Simulation summary

Task: estimate the MACE-MPA-0 (machine-learned potential) result for Li1 O3 Ru1 (space group #11) (remark: doubtful: it relaxed to a cell whose proportions differ from the given one's by over 8%).
Answer: Voigt–Reuss–Hill shear modulus 20.67 GPa, E_VRH 56.15 GPa, polycrystalline Poisson's ratio ν (Hill average) 0.358, longitudinal sound velocity v_l (polycrystalline) 4.771 km/s, shear sound speed (polycrystalline) 2.242 km/s and Debye temperature (elastic) 322.9 K

Q: What does rVV10 give for Ag1 Au1 S2 (space group #12) (-1% uniaxial strain along [100])?
A: The theoretical energy band gap is 0.00 eV.

Q: What does mBEEF give for Mg1 Sc2 (space group #63)?
A: The near-Fermi-level density of states (DOS, window half-width ≈ 0.4 eV) is 1.176 states/eV per atom.

Task: estimate the HSE06 result for RbCaAuS2 (space group Cmme) (remark: without LO-TO splitting).
Answer: top zone-centre optical mode 348 cm^-1

Q: What does LDA give for B1 Mg2 (space group #164)?
A: The volume per atom is 15.2 Å³ per atom.

Task: estimate the PBEsol result for ordered Mg0.75Zn0.25O (space group #25).
Answer: volume per atom 11.1 Å³ per atom

Q: What does r²SCAN give for F6 Sn1 Ta1 (space group #225)?
A: The ΔE_f is -2.80 eV per atom.

Task: estimate the HSE06 result for Al3 B1 N2 Sb2 (space group #156).
Answer: volume per atom 16.3 Å³ per atom

Task: estimate the r²SCAN result for Ba2CaCl6 (space group P-62m) (remark: without LO-TO splitting).
Answer: top zone-centre optical mode 237 cm^-1

Task: estimate the r2SCAN+D3(BJ) result for Ac1 Ag1 O1 Se1 (space group #129).
Answer: conduction-band effective mass 0.23 m_0

Task: estimate the rVV10 result for WF3 (space group C2/m) (+1.6% biaxial strain in the (001) plane).
Answer: strain-induced change in total energy 5.805 meV per atom and average in-plane stress (σ_xx + σ_yy)/2 (tensile > 0) 4.613 GPa

Q: What does r²SCAN give for Ga2 S2 Te1 (space group #109)?
A: The lowest ω_opt(Γ) (< 0 if imaginary) is 52.93 cm^-1, the κ_l,avg (300 K) is 4.550 W m⁻¹ K⁻¹, the lattice thermal conductivity κ_⊥ (normal to c) at 300 K is 4.513 W m⁻¹ K⁻¹ and the isotopically pure lattice thermal conductivity κ_pure at 300 K, averaged over x, y and z is 4.630 W m⁻¹ K⁻¹.

Q: What does MN15-L give for Mg1 Se3 Te1 Zn3 (space group #25)?
A: The theoretical energy band gap is 1.85 eV.

Q: What does rVV10 give for Mo1 S6 V2 (space group #148) (on the lattice of MoSn2S6)?
A: The lowest ω_opt(Γ) (< 0 if imaginary) is -104.0 cm^-1.

Task: estimate the PBEsol+DMFT result for NaCu4P3 (space group R-3m).
Answer: long-time d-shell moment in the paramagnet (maximum over sites) 0.006 Bohr magnetons, largest equal-time local magnetic moment of any d shell 0.438 Bohr magnetons and QP mass enhancement 1.003

Task: estimate the PBEsol result for As1 I1 Sr2 (space group #166) (+3% uniaxial strain along [1-100], other dimensions held).
Answer: lowest ω_opt(Γ) (< 0 if imaginary) 50.48 cm^-1

Task: estimate the PBEsol result for Al1 Co2 Mn1 (space group #225) (+0.8% biaxial strain in the (001) plane) (remark: without LO-TO splitting).
Answer: top zone-centre optical mode 358 cm^-1

Task: estimate the HSE06+D3 result for Ba1 Br2 O4 (space group #68).
Answer: volume per atom 19.8 Å³ per atom

Task: estimate the HSE06 result for Ga1 In1 N3 Sc1 (space group #156) (-0.75% uniaxial strain along [0001]).
Answer: theoretical minimum direct energy gap 2.957 eV

Task: estimate the LDA (VWN) result for C2 In2 W1 Zr3 (space group #156).
Answer: near-Fermi-level density of states (DOS, window half-width ≈ 0.2 eV) 0.359 states/eV per atom

Task: estimate the MACE-MPA-0 (machine-learned potential) result for Ge1 O8 Sc4 (space group #12).
Answer: Voigt–Reuss–Hill shear modulus 52.92 GPa, E_VRH 137.7 GPa, polycrystalline Poisson's ratio ν (Hill average) 0.301, longitudinal sound velocity v_l (polycrystalline) 6.870 km/s, shear sound speed (polycrystalline) 3.663 km/s and Debye temperature (elastic) 527.5 K

Q: What does PBEsol give for manganese aluminum boride MAB phase?
A: The volume per atom is 8.8 Å³ per atom.
Experiment gives it a volume of 9.35 Å³/atom (diffraction).

Task: estimate the WC result for Au1 Mg1 Zn1 Zr1 (space group #216).
Answer: near-Fermi-level density of states (DOS, window half-width ≈ 0.2 eV) 0.414 states/eV per atom and mean carrier speed at the Fermi energy 5.632 10⁵ m/s

Q: What does optB88-vdW give for N1 V2 Zn1 (space group #166)?
A: The volume per atom is 11.7 Å³ per atom.